{"formula": "trigonal Hf₂N₃Nb", "sg": "P3̄m1, no. 164", "case": "tantalum-for-niobium substitution (Ta_Nb), 1 in 4", "xc": "PBE", "ΔE_sub [eV]": 0.26}
{"formula": "monoclinic AlInN₆Sc₃Y", "sg": "Cm, no. 8", "xc": "PBE", "remark": "doubtful: it includes the strain energy of another functional's geometry", "formation energy per atom [eV/atom]": -1.30}
{"formula": "rhombohedral ordered Cd₀.₅Hg₀.₅S₀.₅Se₀.₅", "sg": "R3m, no. 160", "xc": "PET-OMAD-S (machine-learned potential)", "mean atomic volume [Å^3/atom]": 26.7}
{"formula": "InGaAl2P4", "sg": "Cm", "case": "(010) surface, 6.0 Å film", "xc": "PET-MAD-S 1.6 (machine-learned potential)", "surface energy γ [J/m²]": 0.93}
{"formula": "monoclinic ordered Ga₀.₂Al₀.₈As₀.₆Sb₀.₄", "sg": "Cm, no. 8", "case": "silicon-for-antimony substitution (Si_Sb) (site 1 of 2), 1 in 6", "xc": "r²SCAN", "theoretical maximum gap around the Fermi energy [eV]": 0.283, "theoretical energy gap between occupied and unoccupied states [eV]": 0.000}
{"formula": "HfSn3Te8", "case": "sheet", "xc": "r²SCAN", "nearest-neighbor distance averaged over all atoms [Å]": 2.922, "distance between the outermost atomic planes [Å]": 3.549, "lattice parameter a [Å]": 4.016, "cell parameter along the b axis [Å]": 14.52, "Te–neighbour distance averaged over the 3 closest atoms [Å]": 2.943}
{"formula": "monoclinic Ge₂O₆Ti", "sg": "C2, no. 5", "case": "(001)-oriented surface, 17.3 Å film", "xc": "HSE06", "E_vac − E_CBM [eV]": 4.10}
{"formula": "monoclinic Cl₂NbS₂", "sg": "C2/m, no. 12", "case": "sheet, 1 layer", "xc": "PBE+D3(BJ)", "IP [eV]": 5.63}
{"formula": "Na3LiTa4O12", "sg": "R32", "xc": "PBEsol", "remark": "doubtful", "hole effective mass mh* harmonically averaged over directions [mₑ]": 4.137}
{"formula": "hexagonal MoN₂Zr", "sg": "P6̄m2, no. 187", "xc": "PBE", "lattice parameter a [Å]": 3.006, "cell length c [Å]": 5.640, "volumetric mass density [g/cm^3]": 8.095, "nearest-neighbor distance averaged over all atoms [Å]": 2.199, "min. internuclear distance [Å]": 2.160}
{"formula": "orthorhombic Ag₂S", "sg": "Cmcm, no. 63", "case": "(100)-oriented surface, 4.7 Å film", "xc": "LDA", "E_vac − E_CBM [eV]": 3.91, "observed": "Ag2S (P21/c): electron affinity 3.66 eV"}
{"formula": "rhombohedral CdPbTe₂", "sg": "R3̄m, no. 166", "xc": "LDA", "D(E) averaged from about 0.2 eV below to about 0.2 eV above EF [states/eV per atom]": 0.165, "Fermi velocity averaged over the Fermi surface [10⁵ m/s]": 5.235}
{"formula": "trigonal ordered Mg₀.₂₅Cd₀.₂₅Zn₀.₅S", "sg": "P3m1, no. 156", "case": "(112̄0)-oriented surface, 5.9 Å film", "xc": "PBEsol", "surface energy γ [J/m²]": 0.48}
{"formula": "monoclinic ordered PbS₀.₂Se₀.₈", "sg": "C2/m, no. 12", "case": "gallium-for-lead substitution (Ga_Pb) (site 1 of 3), 1 in 15", "xc": "r²SCAN", "ΔE_sub [eV]": 1.25}
{"formula": "hcp Li", "sg": "P63/mmc", "xc": "PET-OMAD-S (machine-learned potential)", "mean atomic volume [Å^3/atom]": 20.3, "observed": "volume 21.34 Å³/atom (78 K, diffraction)"}
{"formula": "orthorhombic ordered Ga₀.₆Al₀.₄P₀.₆As₀.₄", "sg": "Imm2, no. 44", "case": "(100)-oriented surface, 5.9 Å film", "xc": "PBE", "E_vac − E_CBM [eV]": 4.89}
{"formula": "trigonal ordered CdS₀.₅Te₀.₅", "sg": "P3m1, no. 156", "case": "(112̄0)-oriented surface, 4.3 Å film", "xc": "PBE+D3(BJ)", "IP [eV]": 5.70}
{"formula": "Al4PAs2Sb", "sg": "P-42m", "xc": "r²SCAN", "transverse wave speed cT in a polycrystalline solid [km/s]": 3.445, "elastic Debye temperature θD [K]": 396.1}
{"formula": "tetragonal ordered SrZr₀.₅Ti₀.₅O₃", "sg": "P4/m, no. 83", "xc": "rigid-ion Morse (force field)", "mean atomic volume [Å^3/atom]": 13.2}
{"formula": "2H-SSeW", "sg": "P6₃mc, no. 186", "case": "sheet, 2 layers", "xc": "LDA", "remark": "doubtful", "E_vac − E_CBM [eV]": 3.65}
{"formula": "rhombohedral GeSb₂Se₄", "sg": "R3m, no. 160", "xc": "LDA", "remark": "doubtful: it includes the strain energy of another functional's geometry", "formation energy per atom [eV/atom]": -0.26}
{"formula": "monoclinic MoReS₄", "sg": "Cm, no. 8", "case": "sheet, 1 layer", "xc": "PBE+D3(BJ)", "nearest-neighbor distance averaged over all atoms [Å]": 2.390, "distance between the outermost atomic planes [Å]": 3.312, "lattice parameter a [Å]": 3.096, "cell parameter along the b axis [Å]": 5.484}
{"formula": "Mg2PtSi", "case": "(10-10) film, about 7 Å thick (on the ordered crystal's own axes), with In for the outermost Mg", "xc": "AM05", "work function Φ [eV]": 4.21}
{"formula": "orthorhombic S₃TaTl", "sg": "Pnma, no. 62", "case": "(010)-oriented surface, 5.2 Å film", "xc": "HSE06@PBE", "theoretical lowest direct bandgap [eV]": 2.263, "observed": "bulk S3TaTl (Pnma): optical gap 0.78 eV (at an unstated temperature)"}
{"formula": "tetragonal ordered PtGe₀.₅Si₀.₅", "sg": "P4mm, no. 99", "case": "neutral silicon-on-germanium antisite (Si_Ge), 32-atom cell, from the pure elements", "xc": "MACE-MPA-0 (machine-learned potential)", "E_f [eV]": -0.56}
{"formula": "trigonal Mg₃P₂", "sg": "P3̄m1, no. 164", "case": "(0001)-oriented surface, 13.0 Å film", "xc": "PBEsol", "IP [eV]": 3.90}
{"formula": "WMoS2Se2", "sg": "P1", "case": "neutral Se vacancy (site 2 of 4), 24-atom cell", "xc": "r2SCAN+D3(BJ)", "theoretical maximum gap around the Fermi energy [eV]": 0.385, "theoretical energy gap between occupied and unoccupied states [eV]": 0.385, "observed": "WMoS2Se2 (alloy, P63/mmc): optical gap 1.74 eV (nanostructure, UV-Vis absorbance)"}
{"formula": "Mg6AsP3", "sg": "R-3m", "xc": "PBEsol", "mean atomic volume [Å^3/atom]": 21.9}
{"formula": "hexagonal LaSr", "sg": "P6̄m2, no. 187", "xc": "optB88-vdW", "remark": "doubtful: it includes the strain energy of another functional's geometry", "formation energy per atom [eV/atom]": 0.08}
{"formula": "orthorhombic Al₃AsN₂", "sg": "Imm2, no. 44", "case": "(100)-oriented surface, 6.6 Å film", "xc": "PBE", "IP [eV]": 5.30}
{"formula": "InAl5N6", "sg": "R3", "case": "neutral Al vacancy (site 1 of 3), 24-atom cell, from the pure elements", "xc": "PET-OMat-S (machine-learned potential)", "E_f [eV]": 8.90}
{"formula": "hexagonal CuPSr", "sg": "P6₃/mmc, no. 194", "case": "silicon-for-phosphorus substitution (Si_P), 1 in 8", "xc": "PBE", "ΔE_sub [eV]": 1.41}